Computed values

Calculations on VTaSb2O10 (space group Cm) with PBEsol yield a mass density of 5.692 g/cc, a mean distance to the closest neighbouring atom of 1.868 angstrom, an a-axis lattice constant of 7.673 angstrom, a unit-cell parameter b of 7.529 angstrom, a c-axis length of 6.690 angstrom and a β (conventional cell) of 106.4 degrees. With PBE, we obtain for B substituting for N in rock-salt TiN (space group Fm-3m) (1 in 16) an a-axis lattice constant of 4.264 angstrom, an average nearest-neighbor distance at the 6-coordinate dopant site of 2.138 angstrom and a ΔV/V (per-atom volumes) of 1.028 %. Calculations on Al4GaAs5(100) surface (space group Imm2) (8.1 Å film) with PBEsol yield an electron affinity of 4.18 eV. With PBEsol, we obtain for the (10-10) surface of AuCuSn2 (space group P-3m1) (3.7 Å film) a surface energy per unit area of 0.70 J m-2. With PET-OMAD-S (machine-learned potential), we obtain for Pt4GeSi(100) surface (space group C2/m) (10.0 Å film) a surface energy per unit area of 1.38 J m-2. Calculations on the point defect Ti_Zr^0 in TiZrHfN3 (space group Imm2) (30-atom cell) with SCAN yield a density of states N(E) averaged over approximately E_F ± 0.4 eV of 0.386 states/eV per atom. Calculations on NiCoGeSi3 (space group R3m) with r2SCAN yield an a-axis lattice constant of 3.816 angstrom, a c-axis length of 18.76 angstrom, a mass density of 5.780 g/cc, a mean distance to the closest neighbouring atom of 2.311 angstrom and a minimum interatomic distance of 2.275 angstrom. Calculations on GaAl3Sb2As2 (space group Cmm2) with r2SCAN yield a harmonic mean of the directional hole effective masses of 0.200 m₀ and an energy of mixing ΔE_mix (reference states: Al3GaSb4 and Al3GaAs4, both in space group P-43m) of 36.30 meV per atom. With PBE+D3(BJ), we obtain for a sheet of ZrSnS4 (space group P2/m) (2 layers) (remark: doubtful: the gap is so narrow that the bands may be inverted) a CBM effective mass of 0.36 m₀. Calculations on the point defect F_i^0 in GeSiO4 (space group C2221) (24-atom cell) with PBE yield a total magnetic moment per cell of 1 Bohr magnetons and a largest local spin magnetic moment μ_spin of 0.205 Bohr magnetons. Calculations on a nanosheet of antimony sulfide (space group Pnma) (1 layer) with r2SCAN+D3(BJ) (remark: doubtful: it includes the strain energy of another functional's geometry) yield an energy of cleavage of 0.48 J m-2. With LDA, we obtain for Al2CaSi2(11-20) surface (space group P-3m1) (6.2 Å film) (remark: doubtful: it includes the strain energy of another functional's geometry) a surface energy per unit area of 1.13 J m-2. Calculations on SiGe(001) surface (space group C2/m) (6.7 Å film, hydrogen-capped) with PBEsol yield a surface energy referenced to the bulk and molecular H2 of 0.367 J m-2. With LDA, we obtain for a sheet of alpha-SnSe (space group Pnma) (4 layers) an ionization energy of 4.60 eV. Experiment gives SnSe (orthorhombic (GeS-type, Pnma)) an ionisation energy of 4.92 eV ((100) face, XPS secondary cut-off). Calculations on Co2PBr (space group P-6m2) with PBE yield an a-axis lattice constant of 3.260 angstrom, a c-axis length of 6.296 angstrom, a mass density of 6.557 g/cc, a mean distance to the closest neighbouring atom of 2.353 angstrom and a minimum interatomic distance of 2.237 angstrom. With PBE+D3, we obtain for the point defect Ga_Si (site 2 of 2) in 4H-silicon carbide (1 in 16) (remark: doubtful: it includes the strain energy of another functional's geometry) a ΔE_sub of 2.54 eV. With HSE06@PBE, we obtain for In2AlAs3 (space group I-4m2) a calculated bandgap energy of 0.98 eV. Calculations on the (010) surface of Hf2CN (space group Pmmn) (4.6 Å film) with PBE yield a mean distance to the closest neighbouring atom of 2.204 angstrom, a distance between the top and bottom atomic planes of the slab of 2.352 angstrom and a minimum interatomic distance of 2.165 angstrom. With HSE06, we obtain for the (11-20) surface of Mg2CdZnO4 (space group R3m) (6.2 Å film) an ionization energy of 6.23 eV. With PBEsol, we obtain for calcite-type magnesium carbonate a calculated widest gap in the density of states around E_F of 5.004 eV and a calculated E_gap (HOMO-LUMO) of 5.004 eV. Calculations on Pb2Ge2Se2STe3 (space group Cm) with LDA yield an E_f of -0.16 eV atom⁻¹. Calculations on the (110) surface of LiGaO2 (space group P4/mmm) (4.2 Å film) with PBE yield an electron affinity of 4.59 eV. With PBEsol, we obtain for the (110) surface of ScVSi4 (space group F222) (4.1 Å film) a mean distance to the closest neighbouring atom of 2.507 angstrom, a distance between the top and bottom atomic planes of the slab of 2.681 angstrom and a minimum interatomic distance of 2.365 angstrom. With revPBE, we obtain for silver indium telluride(11-20) surface (space group R3m) (6.6 Å film) an electron affinity of 4.28 eV. With vdW-DF-cx, we obtain for Sn2HfS5Se (space group Cm) (remark: doubtful: it includes the strain energy of another functional's geometry) an E_f of -0.87 eV atom⁻¹. Calculations on VSnO4 (space group I41md) with r2SCAN (remark: doubtful) yield a CBM effective mass of 3.11 m₀. Calculations on the point defect Al_Cu^0 in Al3CuPt (space group P3m1) (30-atom cell, from the pure elements) with PBEsol yield a defect formation enthalpy ΔH_f of 1.39 eV. Calculations on a neutral N vacancy (site 2 of 2) in Ti5CN4 (space group R-3m) (40-atom cell) with PBE yield an average outward breathing displacement of the defect's nearest neighbours of 0.068 angstrom and a displacement d_max of the most displaced host atom of 0.068 angstrom. Calculations on fluorite cadmium(II) fluoride(111) surface (12.7 Å film) with PBE yield an ionization energy of 8.27 eV. Experiment gives CdF2 (Fm-3m) an ionisation energy of 11.7 eV (photoemission threshold, Ar-sputtered and annealed surface, UPS). Calculations on GaInS3(10-10) surface (space group R32) (5.5 Å film) with HSE06@PBE yield a calculated bandgap energy of 3.03 eV. In experiments on bulk GaInS3 (P61), the band gap is 2.73 eV (imaging spectroscopic ellipsometry). Calculations on monoclinic GaAlO3(100) surface (space group C2/m) (11.8 Å film) with PBEsol yield an ionization energy of 7.18 eV. With revPBE, we obtain for Mn2CsP2(101) surface (space group I4/mmm) (7.3 Å film) a density of states N(E) averaged over approximately E_F ± 0.2 eV of 0.415 states/eV per atom, a spin polarisation in the vicinity of the Fermi level of -49.42 % and a largest local spin magnetic moment μ_spin of 3.119 Bohr magnetons.